{"compound": "monoclinic ordered Mg0.75Zn0.25O", "space_group": "Cm", "method": "PET-OMAD-S (machine-learned potential)", "Hill shear modulus [GPa]": 41.25, "E_Hill [GPa]": 111.3, "highest Γ-point phonon frequency of the simulation cell [1/cm]": 533.4, "mixing energy relative to ZnO and MgO in the P63mc structure [meV/atom]": -4.170, "Hill-averaged Poisson ratio": 0.349, "longitudinal sound velocity vl (polycrystalline) [km s⁻¹]": 7.089}
{"compound": "Zr3ScN4", "space_group": "Pm-3m", "method": "PBEsol", "Hill shear modulus [GPa]": 166.5, "E_Hill [GPa]": 411.2, "highest Γ-point phonon frequency of the simulation cell [1/cm]": 509.5, "mixing energy relative to ZrN and ScN in the Fm-3m structure [meV/atom]": -31.22, "Hill-averaged Poisson ratio": 0.235, "longitudinal sound velocity vl (polycrystalline) [km s⁻¹]": 8.481}
{"compound": "tetragonal ordered Nb0.5Ta0.5W", "space_group": "P4/mmm", "method": "PET-OMat-S (machine-learned potential)", "Hill shear modulus [GPa]": 60.74, "E_Hill [GPa]": 167.5, "elastic constant C11 [GPa]": 307.9, "elastic constant C12 [GPa]": 204.0, "elastic constant C13 [GPa]": 180.5, "elastic constant C33 [GPa]": 334.5}
{"compound": "cubic ordered Al0.25Ga0.75P", "space_group": "P-43m", "method": "PET-OMAD-S (machine-learned potential)", "Hill shear modulus [GPa]": 44.45, "E_Hill [GPa]": 112.4, "highest Γ-point phonon frequency of the simulation cell [1/cm]": 420.0, "mixing energy relative to GaP and AlP in the F-43m structure [meV/atom]": 2.855, "Hill-averaged Poisson ratio": 0.265, "Vickers hardness predicted by an empirical model [GPa]": 6.711}
{"compound": "CuAu-I Ga0.5Al0.5As", "method": "GFN1-xTB (tight binding)", "Hill shear modulus [GPa]": 29.38, "E_Hill [GPa]": 76.09, "Hill-averaged Poisson ratio": 0.295, "Vickers hardness predicted by an empirical model [GPa]": 4.437, "longitudinal sound velocity vl (polycrystalline) [km s⁻¹]": 4.743, "transverse sound velocity vt of the polycrystalline aggregate [km s⁻¹]": 2.558}
{"compound": "rhombohedral ordered Ga0.5Sc0.5N", "space_group": "R-3m", "method": "PBEsol", "Hill shear modulus [GPa]": 130.7, "E_Hill [GPa]": 326.6, "elastic constant C11 [GPa]": 428.4, "elastic constant C12 [GPa]": 129.7, "elastic constant C13 [GPa]": 98.28}
{"compound": "tetragonal InBP2", "space_group": "P-4m2", "method": "LDA", "Hill shear modulus [GPa]": 57.72, "E_Hill [GPa]": 146.7, "elastic constant C11 [GPa]": 183.7, "elastic constant C12 [GPa]": 44.50, "elastic constant C13 [GPa]": 75.99, "elastic constant C33 [GPa]": 211.0}
{"compound": "alpha-Sn", "space_group": "Fd-3m", "method": "PET-OMAD-S (machine-learned potential)", "Hill shear modulus [GPa]": 18.45, "E_Hill [GPa]": 48.26, "elastic constant C11 [GPa]": 57.79, "elastic constant C12 [GPa]": 33.84, "elastic constant C44 [GPa]": 24.65, "highest Γ-point phonon frequency of the simulation cell [1/cm]": 183.2, "expt.": "C11 69 GPa (semiconducting form), C12 29 GPa (diamond), C44 36.2 GPa (inelastic neutron scattering); Sn (I41/amd): Young's modulus 55 GPa (298 K); Sn (β, I41/amd): shear modulus 18.4 GPa (293 K)"}
{"compound": "wurtzite InN", "space_group": "P63mc", "system": "at 15 GPa", "method": "PBEsol", "Hill shear modulus [GPa]": 45.55, "E_Hill [GPa]": 127.1, "elastic constant C11 [GPa]": 269.1, "elastic constant C12 [GPa]": 180.9, "elastic constant C13 [GPa]": 160.2, "elastic constant C33 [GPa]": 270.1, "expt.": "InN (P63mc): C11 225 GPa (film, grazing-incidence inelastic x-ray scattering), C13 108 GPa (film, grazing-incidence inelastic x-ray scattering), C33 265 GPa (film, grazing-incidence inelastic x-ray scattering); InN (P63mc) at ambient pressure: C12 104 GPa (298 K)"}
{"compound": "tetragonal ordered W0.5Mo2.5Pt", "space_group": "P-4m2", "method": "PET-OMat-S (machine-learned potential)", "Hill shear modulus [GPa]": 76.56, "E_Hill [GPa]": 208.6, "elastic constant C11 [GPa]": 412.4, "elastic constant C12 [GPa]": 176.2, "elastic constant C13 [GPa]": 169.1, "elastic constant C33 [GPa]": 417.5}
{"compound": "cubic Hf4C3N", "space_group": "Pm-3m", "method": "PBEsol", "Hill shear modulus [GPa]": 206.4, "E_Hill [GPa]": 491.4, "highest Γ-point phonon frequency of the simulation cell [1/cm]": 595.3, "mixing energy relative to HfC and HfN in the Fm-3m structure [meV/atom]": -51.36, "Hill-averaged Poisson ratio": 0.191, "longitudinal sound velocity vl (polycrystalline) [km s⁻¹]": 6.399}
{"compound": "inverse perovskite InLa3N", "method": "MACE-MPA-0 (machine-learned potential)", "Hill shear modulus [GPa]": 32.80, "E_Hill [GPa]": 83.87, "elastic constant C11 [GPa]": 105.4, "elastic constant C12 [GPa]": 42.03, "elastic constant C44 [GPa]": 33.57, "Hill-averaged Poisson ratio": 0.279}